ThCl₂F₂ (space group C2/m, #12); r2SCAN; mean atomic volume 22 Å³/atom
Hf₃GeO₈ (space group P1, #1); PBE; mean atomic volume 11 Å³/atom
CsFe₄As₄ (space group Cmmm, #65); r2SCAN; mean atomic volume 26 Å³/atom
Rb₃K₁₁Br₁₄ (space group Imm2, #44); r²SCAN+rVV10; mean atomic volume 39 Å³/atom
AuP₂ (space group C2/c, #15); r2SCAN; mean atomic volume 19 Å³/atom
NaPd₄P₂ (space group Cmmm, #65); PBEsol; mean atomic volume 15 Å³/atom
LiFeSi₂O₆ (space group P3₂, #145); r²SCAN+U; mean atomic volume 26 Å³/atom; vs experiment: LiFeSi2O6 (C2/c): volume = 10.42 Å³/atom (298 K, diffraction)
Ta₂TeSe₃ (space group P3m1, #156); r²SCAN+rVV10; mean atomic volume 24 Å³/atom